First-principles data

At the GGA-PBEsol level, MnFe3 [P4/mmm] shows a volume of 10.7 Å³ per atom.
At the MACE-MPA-0 (machine-learned potential) level, Hf6PtP2 [P-62m] shows a volume of 18.6 Å³ per atom.
According to PET-OMat-S (machine-learned potential), ScGeTe [P4/nmm, no. 129] has a volume of 22.2 Å³ per atom.
According to MEAM (force field), Mn2Fe7Co [P1] has a volume of 11.8 Å³ per atom.
At the r²SCAN level, Zr$_3$NbCu$_2$ [P4/mmm, no. 123] shows a volume of 18.4 Å³ per atom.
According to MACE-MPA-0 (machine-learned potential), TaNb3Co8Ga4 [Pm-3m] has a volume of 13.1 Å³ per atom.
According to GGA-PBEsol, Cu$_2$ZnO$_3$ [Pmmn, no. 59] has a volume of 10.2 Å³ per atom.
At the GGA-PBEsol level, ZrMo2O8 [C2/c] shows a volume of 12.9 Å³ per atom. Measurements on it find a volume of 13.00 Å³/atom (diffraction).
According to GGA-PBEsol, VW$_2$Si$_6$ [I4/mmm, no. 139] has a volume of 13.1 Å³ per atom.
At the LDA level, Ba$_2$CaScTi$_2$O$_9$ [P-3m1, no. 164] shows a volume of 12.4 Å³ per atom.
According to HSE12s, La$_2$Rh$_3$Hg [R-3m, no. 166] has a volume of 20.1 Å³ per atom.
At the rVV10 level, TaNb$_2$VS$_{10}$ [Pm, no. 6] shows a volume of 27.4 Å³ per atom.
At the GGA-PBEsol level, Zn$_2$Y$_3$InGe$_2$N$_8$ [C2, no. 5] shows a volume of 14.2 Å³ per atom.
According to GGA-PBEsol, ZrMnRhGe [F-43m, no. 216] has a volume of 14.3 Å³ per atom.
At the HISS level, TaRh$_3$ [R-3m, no. 166] shows a volume of 14.1 Å³ per atom. In experiments on TaRh3 (Pm-3m), the volume is 14.38 Å³/atom (diffraction).
According to r²SCAN+D3(BJ), Hf$_2$VS$_6$ [R-3, no. 148] has a volume of 20.7 Å³ per atom.